{"formula": "Sb₂SSeTe", "sg": "P2₁/m", "case": "+2% (010) biaxial strain", "xc": "rVV10", "remark": "doubtful: the gap is so narrow that the bands may be crossed or inverted", "calculated lowest direct band-gap energy E_dir [eV]": 0.260}
{"formula": "Mg3Zn4S7", "sg": "R3m", "xc": "DFT-PBEsol", "calculated lowest direct band-gap energy E_dir [eV]": 2.219}
{"formula": "Pb3Sn3Se2Te4", "sg": "C2/m", "xc": "DFT-HSE06", "calculated lowest direct band-gap energy E_dir [eV]": 0.489}
{"formula": "chalcopyrite AgAlTe₂", "case": "(110) biaxial strain, ε_∥ = +1.6%, ε_⊥ = 0", "xc": "DFT-HSE06", "calculated lowest direct band-gap energy E_dir [eV]": 1.930, "lab value": "unstrained AgAlTe2 (I-42d): band gap = 2.27 eV (300 K, room-temperature measurement quoted from Tell et al.)"}
{"formula": "magnesium selenide MgSe", "sg": "P4₂/mnm", "xc": "DFT-HSE06", "calculated lowest direct band-gap energy E_dir [eV]": 3.624, "lab value": "MgSe (zinc blende, F-43m): band gap = 4.05 eV (300 K)"}
{"formula": "Al₄PAs₃", "sg": "Pmm2", "xc": "GW (G0W0@r2SCAN)", "calculated lowest direct band-gap energy E_dir [eV]": 2.230}
{"formula": "Ca3VO4", "sg": "P2/c", "xc": "DFT-HSE06", "calculated lowest direct band-gap energy E_dir [eV]": 3.334, "largest on-site spin moment [Bohr magnetons]": 2.425}
{"formula": "lanthanum gallium fluoride LaGaF₆", "sg": "Fm3̄m", "xc": "rSCAN", "calculated lowest direct band-gap energy E_dir [eV]": 7.475}
{"formula": "AlBP2", "sg": "P3m1", "case": "+2% uniaxial strain along [11-20], other dimensions held", "xc": "mBJ", "calculated lowest direct band-gap energy E_dir [eV]": 1.786}
{"formula": "InGaAl₄N₃P₃", "sg": "Cm", "case": "ε_[100] = +3%, uniaxial", "xc": "r2SCAN-L", "calculated lowest direct band-gap energy E_dir [eV]": 0.401}
{"formula": "RbInSbH", "sg": "P3m1", "case": "fixed RbGaSbH cell", "xc": "DFT-HSE06", "calculated lowest direct band-gap energy E_dir [eV]": 1.906}
{"formula": "LuPO4", "sg": "P4/nbm", "xc": "ωB97X", "calculated lowest direct band-gap energy E_dir [eV]": 11.93, "lab value": "LuPO4 (I41/amd): band gap = 8.27 eV (approximate)"}
{"formula": "silver aluminum sulfide AgAlS₂", "sg": "P4₂/m", "case": "fixed AgAlSe₂ cell", "xc": "DFT-HSE06", "calculated lowest direct band-gap energy E_dir [eV]": 4.124, "lab value": "unstrained AgAlS2 (I-42d): band gap = 3.13 eV (single crystal, room-temperature gap)"}
{"formula": "AuCOBr", "sg": "Pmn2₁", "case": "fixed CuCOBr cell", "xc": "SOGGA11-X", "calculated lowest direct band-gap energy E_dir [eV]": 5.671}
{"formula": "Ag2SOH2", "sg": "Pmn21", "xc": "DFT-HSE06", "calculated lowest direct band-gap energy E_dir [eV]": 2.162}
{"formula": "LaPbSbO6", "sg": "P312", "case": "-1% biaxial strain in the (11-20) plane", "xc": "DFT-HSE06", "calculated lowest direct band-gap energy E_dir [eV]": 3.828}